First-principles data

Compound  Symmetry  Method  Remark  Result  experiment
monoclinic FePS<sub>3</sub> (iron thiophosphate)  C2/m  rVV10  not the ground state  crystal density 3.105 g/cm3; mean distance to the closest neighbouring atom 2.134 Å; a-axis lattice constant 5.929 Å; b 10.44 Å; lattice parameter c 6.623 Å; interaxial angle β in the conventional cell 107.2 °  density = 3.1 g/cm³ (X-ray density, X-ray diffraction), a = 5.947, b = 10.3, c = 6.722 Å (monoclinic C2/m layered, diffraction, on the paper's own axes)
EuSi2  P4132  DFT-PBEsol  -  crystal density 5.449 g/cm3; mean distance to the closest neighbouring atom 2.595 Å; a-axis lattice constant 6.330 Å; average nearest-neighbor distance at the 8-coordinate Eu site 3.164 Å  EuSi2 (tetragonal, I41/amd): density = 5.46 g/cm³
orthorhombic ordered Ga<sub>0.5</sub>Al<sub>0.5</sub>As  Pmc2<sub>1</sub>  DFT-PBEsol  -  crystal density 4.499 g/cm3; mean distance to the closest neighbouring atom 2.450 Å; a-axis lattice constant 3.999 Å; b 6.917 Å; lattice parameter c 6.579 Å; average nearest-neighbor distance at the 4-coordinate As site 2.454 Å  -
trigonal GeTiO<sub>4</sub>  P321  DFT-r2SCAN  -  crystal density 2.632 g/cm3; mean distance to the closest neighbouring atom 1.768 Å; a-axis lattice constant 5.297 Å; lattice parameter c 9.582 Å; average nearest-neighbor distance at the 4-coordinate Ti site 1.807 Å  -